Benchmark for CsAs (P-62m)

Volume. Calculations give 37.07 Å³/atom with r²SCAN+rVV10. Measurements give 37.44 Å³/atom (diffraction).